First-principles data

Calculations on tetragonal K2Cr2NF5 (P4/mmm, tetragonal) with r2SCAN+U yield a maximum local magnetic moment of 2.02 μB, a μ0M of 0.00 T and an energy of the lowest non-ferromagnetic order relative to the ferromagnetic state of -59 meV per magnetic atom.

Calculations on hexagonal LiTi5Sb3 (P6_3/mcm, hexagonal) with r2SCAN meta-GGA yield a maximum local magnetic moment of 0.87 μB, a μ0M of 0.05 T, an absolute value of the spin polarization at EF of 7 % and an energy of the lowest non-ferromagnetic order relative to the ferromagnetic state of -40 meV per magnetic atom.

Calculations on monoclinic RbRuSe2 (C2/c, monoclinic) with r2SCAN meta-GGA yield a maximum local magnetic moment of 1.11 μB, a μ0M of 0.00 T and an energy of the lowest non-ferromagnetic order relative to the ferromagnetic state of -46 meV per magnetic atom.

With DFT (PBE), we obtain for Ce3Ni2B2N3 (I4/mmm) a maximum local magnetic moment of 0.27 μB, a μ0M of 0.00 T, an absolute value of the spin polarization at EF of 0.0 % and an energy of the lowest non-ferromagnetic order relative to the ferromagnetic state of -1 meV per magnetic atom.

With DFT (PBE), we obtain for rhombohedral U2BN (R-3m, rhombohedral) a maximum local magnetic moment of 0.99 μB, a μ0M of 0.00 T, an absolute value of the spin polarization at EF of 0.0 % and an energy of the lowest non-ferromagnetic order relative to the ferromagnetic state of -7 meV per magnetic atom.

With r2SCAN+U, we obtain for rhombohedral Ba2MnTcO6 (R3m, rhombohedral) a maximum local magnetic moment of 2.53 μB and a μ0M of 0.00 T.

With r2SCAN+U, we obtain for rhombohedral Ac2MgVO6 (R-3, rhombohedral) a maximum local magnetic moment of 0.80 μB, a μ0M of 0.09 T and an energy of the lowest non-ferromagnetic order relative to the ferromagnetic state of 3 meV per magnetic atom.

Calculations on NiTcO3 (Pnna) with r2SCAN+U yield a maximum local magnetic moment of 1.67 μB, a μ0M of 0.00 T and an energy of the lowest non-ferromagnetic order relative to the ferromagnetic state of -101 meV per magnetic atom.

With r2SCAN meta-GGA, we obtain for Mo3S4 (P-1) a maximum local magnetic moment of 0.84 μB, a μ0M of 0.08 T, an absolute value of the spin polarization at EF of 9 % and an energy of the lowest non-ferromagnetic order relative to the ferromagnetic state of 5.5 meV per magnetic atom.

Calculations on cubic LiLaMgAg (F-43m, cubic) with r2SCAN meta-GGA yield a maximum local magnetic moment of 0.14 μB, a μ0M of 0.09 T and an absolute value of the spin polarization at EF of 32 %.

With r2SCAN meta-GGA, we obtain for Na2Mn2Cl3F3 (R32) a maximum local magnetic moment of 4.20 μB, a μ0M of 0.00 T and an energy of the lowest non-ferromagnetic order relative to the ferromagnetic state of -39 meV per magnetic atom.

With r2SCAN meta-GGA, we obtain for CoIrP (Pnma) (remark: the magnetic order is undecided) a maximum local magnetic moment of 1.41 μB, a μ0M of 0.39 T, an absolute value of the spin polarization at EF of 15 % and an energy of the lowest non-ferromagnetic order relative to the ferromagnetic state of 3 meV per magnetic atom.

With DFT (PBE), we obtain for Rb2MnF5 (P4/mmm) a maximum local magnetic moment of 3.15 μB, a μ0M of 0.00 T and an energy of the lowest non-ferromagnetic order relative to the ferromagnetic state of -75 meV per magnetic atom. When it is measured, the ordered moment is 3.3 μB (for Mn, give or take 0.1, by neutron diffraction, on a powder).

Calculations on orthorhombic Y3Mn2Si3 (Cmcm, orthorhombic) with r2SCAN meta-GGA yield a maximum local magnetic moment of 3.50 μB, a μ0M of 0.00 T, an absolute value of the spin polarization at EF of 0.0 % and an energy of the lowest non-ferromagnetic order relative to the ferromagnetic state of -59 meV per magnetic atom.

With r2SCAN+rVV10, we obtain for NiCo2FeSe8 (P-1) a maximum local magnetic moment of 1.29 μB, a μ0M of 0.23 T, an absolute value of the spin polarization at EF of 98 % and an energy of the lowest non-ferromagnetic order relative to the ferromagnetic state of 32 meV per magnetic atom.

Calculations on hauerite (manganese disulfide) with r2SCAN+rVV10 yield a maximum local magnetic moment of 4.25 μB, a μ0M of 0.00 T and an energy of the lowest non-ferromagnetic order relative to the ferromagnetic state of -127 meV per magnetic atom. When MnS2 (Pa-3) is measured, the ordered moment is 5 μB (for Mn, 4.2 K).